Simulation summary

K2Mg2TeO6 [C2/m, #12] by DFT (r2SCAN) -> Bader partial charge averaged over K sites 0.85 e, Bader partial charge averaged over Mg sites 1.75 e, Bader partial charge averaged over Te sites 3.35 e, Bader partial charge averaged over O sites -1.43 e
Ag3Al [I4/mmm, #139] by DFT (r2SCAN) -> DOS(EF) 0.30 per eV per atom
Mn5Ge3B [P63/mcm, #193] by DFT (r2SCAN) -> Bader partial charge averaged over Mn sites 0.54 e, Bader partial charge averaged over Ge sites -0.64 e, Bader partial charge averaged over B sites -0.81 e
Sc2Ga8Al [P4/mmm] by DFT (r2SCAN) -> real part of the relative permittivity at 633 nm -16, ε2 at 633 nm 37
KNpVO6 [C2, #5] by DFT (r2SCAN) -> E_hull 7 meV/atom, cohesive energy per atom 5.73 eV per atom, ρ 4.49 g/cm3, formation energy E_f calculated with spin–orbit coupling (SOC) -2.750 eV per atom
Y8CO4N3 [R-3m, #166] by DFT (r2SCAN) -> N 2p orbital occupancy per atom 4.1, nitrogen 2p band centre (filled states only, Fermi level at zero) -4.01 eV
SrPdNpSe3 [P21/m, #11] by r²SCAN+rVV10 -> m(Pd) -0.07 μB, m(Np) 3.43 μB
Y3RuGe3 [C2/m, #12] by DFT (r2SCAN) -> L* (CIELAB colour) 71, colour parameter a* 0.00, colour coordinate b* -3, colour coordinate C* (CIELAB) 3
CrB-type yttrium monosilicide by DFT (r2SCAN) -> L* (CIELAB colour) 70, colour parameter a* 3, colour coordinate b* -3, colour coordinate C* (CIELAB) 4
Sr3Au2In9 [Immm, #71] by DFT (r2SCAN) -> real part of the relative permittivity at 633 nm -9.0, ε2 at 633 nm 25
BaMgGa2 [Pnma, #62] by DFT (r2SCAN) -> DOS(EF) 0.56 per eV per atom
YAm5N6 [C2/m, #12] by DFT (r2SCAN) -> DOS(EF) 0.82 per eV per atom
Hf4IrSi [P4/mcc, #124] by DFT (r2SCAN) -> optical reflectivity R at 450 nm 46 %, optical reflectivity R at 550 nm 51 %, optical reflectivity R at 633 nm 55 %, optical reflectivity R at 650 nm 55 %
CsTl2VCl6 [R-3, #148] by r²SCAN+U+rVV10 -> computed smallest direct band-gap energy Eg,dir 1.52 eV, computed band-gap energy (incl. SOC) 1.44 eV
strontium iron niobate (Sr2FeNbO6) [P4/mmm, #123] by r²SCAN+U -> Bader partial charge averaged over Sr sites 1.64 e, Bader partial charge averaged over Fe sites 1.93 e, Bader partial charge averaged over Nb sites 2.84 e, Bader partial charge averaged over O sites -1.34 e
La4Cu2Sn5 [C2/m, #12] by DFT (r2SCAN) -> Bader partial charge averaged over La sites 1.38 e, Bader partial charge averaged over Cu sites -0.44 e, Bader partial charge averaged over Sn sites -0.92 e
C4H10Cl2NOP [P21/c, #14] by r²SCAN+rVV10 -> average volume per atom 10.8 Å³ per atom; vs expt.: volume 11.45 Å³/atom (173 K, diffraction)
GaAl(BO3)2 [R-3, #148] by DFT (r2SCAN) -> C15 1.1 GPa
PdBe12 [I4/mmm] by DFT (r2SCAN) -> average volume per atom 8.5 Å³ per atom
La3In2Al4 [C2/m, #12] by DFT (r2SCAN) -> real part of the relative permittivity at 633 nm 3.2, ε2 at 633 nm 16
Sc3AuAl3Si2 [P-62m, #189] by DFT (r2SCAN) -> ωp 3.33 eV, root-mean-square Fermi velocity 3.63 ×10⁵ m/s, ρ0 × λ 17.7 ×10⁻¹⁶ Ω m², lowest plasma frequency ωp 2.15 eV, Drude plasma energy (maximum over directions) 3.79 eV, ρλ along the most favorable axis 14.1 ×10⁻¹⁶ Ω m²
Mn3Co [P-1, #2] by DFT (r2SCAN) -> average volume per atom 13.0 Å³ per atom
Y2SbP [R-3m] by r²SCAN+rVV10 -> real part of the relative permittivity at 633 nm 6.7, ε2 at 633 nm 9.7
Y2Rh2Zn [C2/c] by DFT (r2SCAN) -> ρ × λ (worst axis) 24.9 ×10⁻¹⁶ Ω m²